First-principles data

formula & space group & case & observed & theory & remark & result \\
\hline
ZnPbO2 & P4mm, #99 & -2% uniaxial strain along [100] & - & HSE06@PBE & - & theoretical band gap 2.70 eV \\
WMoO6 & P4mm, #99 & - & - & PET-OMat-S (machine-learned potential) & - & lowest optical phonon at the zone centre (negative if imaginary) -128.8 cm⁻¹ \\
α-cristobalite GeO2 & - & +2% biaxial strain in the (001) plane & unstrained GeO2 (rutile, P42/mnm): band gap 4.68 eV & GGA-PBEsol & - & theoretical smallest direct gap 2.997 eV \\
KYF4 & R-3m, #166 & - & - & r²SCAN & doubtful: it includes the strain energy of another functional's geometry & formation energy -4.00 eV per atom \\
Fe3Ir2Co3Ga2 & P4mm, #99 & - & - & RPBE & - & density of states within about 0.2 eV of the Fermi level 0.442 states/eV per atom; spin polarisation near the Fermi level -29.16 %; largest spin moment on one atom 3.044 μB \\
Bi2O2Se & I4/mmm, #139 & -1.6% biaxial strain in the (001) plane & - & GGA-PBEsol & - & lowest optical phonon at the zone centre (negative if imaginary) 63.73 cm⁻¹ \\
CdHgSe2 & P-4m2, #115 & - & - & DFT-LDA & - & lattice constant a 4.278 Å; lattice constant c 6.030 Å; density 7.086 g/cm³; mean distance to the nearest neighbour 2.612 Å; shortest distance from Cd to its first shell of neighbours 2.606 Å; longest distance from Cd to its first shell of neighbours 2.606 Å \\
NaCl-type SrSe & - & - & volume 30.23 Å³/atom (diffraction) & PBE+D3 & - & volume 30.9 Å³ per atom \\
ScPb2BiO6 & Fm-3m, #225 & - & - & r²SCAN & - & formation energy -1.74 eV per atom \\
NaScFe2O4 & P4/mmm, #123 & - & - & PET-OMat-S (machine-learned potential) & - & shear modulus (Hill average) 30.30 GPa; Young's modulus (Hill average) 82.13 GPa; elastic constant C11 276.7 GPa; elastic constant C12 147.5 GPa; elastic constant C13 9.86 GPa; elastic constant C33 112.7 GPa \\
LuTaO4 & P-4m2, #115 & - & - & GW (G0W0 from PBE) & doubtful: the result may have an error that comes from the set-up or the analysis & theoretical band gap 2.18 eV \\
Pb3Si5 & Amm2, #38 & on the lattice of Sn3Si5 & - & GGA-PBEsol & without LO-TO splitting & highest zone-center phonon frequency 456 cm⁻¹ \\
TaWN2 & Pmm2 & Pmm2 order with 33% unlike pairs & - & optB86b-vdW & doubtful: it includes the strain energy of another functional's geometry & formation energy -0.83 eV per atom \\
Ge2BiSb3S8 & C222, #21 & - & - & GGA-PBE & - & formation energy -0.17 eV per atom \\
ScHO2 & Cmc2_1, #36 & at 2 GPa & - & CHGNet 0.3.0+D3(BJ) (machine-learned potential) & - & lowest optical phonon at the zone centre (negative if imaginary) 145.4 cm⁻¹ \\
HfTiO4 & Pmc2_1, #26 & -0.75% biaxial strain in the (100) plane & - & PET-OMAD-S (machine-learned potential) & - & energy relative to the unstrained cell 0.380 meV/atom; mean in-plane stress, positive in tension -0.465 GPa \\